perovskite PrScO3: calculated and measured properties

Volume: expt.: 13.01 Å³/atom (298 K, diffraction) | calculated: DFT-LDA 12.58 Å³/atom; LAK 13.45 Å³/atom; GGA-PBEsol 12.9 Å³/atom; revPBE 13.64 Å³/atom; vdW-DF-cx 12.98 Å³/atom; GGA-PBE 13.38 Å³/atom; PBE0 13.09 Å³/atom; BLYP 13.79 Å³/atom; r2SCAN+D3 13.03 Å³/atom; HSE 13.09 Å³/atom; PBE+D3 13.12 Å³/atom; r²SCAN 13.15 Å³/atom; SCAN 13.04 Å³/atom; MS2 13.02 Å³/atom
Density: expt.: 5.965 g/cm³ (perovskite, from unit-cell volume) | calculated: r²SCAN 5.91 g/cm³; r2SCAN+rVV10 5.96 g/cm³; HSE 5.94 g/cm³; DFT-LDA 6.17 g/cm³; GGA-PBE 5.8 g/cm³
Band gap: expt.: 4.74 eV | calculated: r2SCAN+U, with Pr³⁺ and U = 5 eV, on the r2SCAN structure 4.55 eV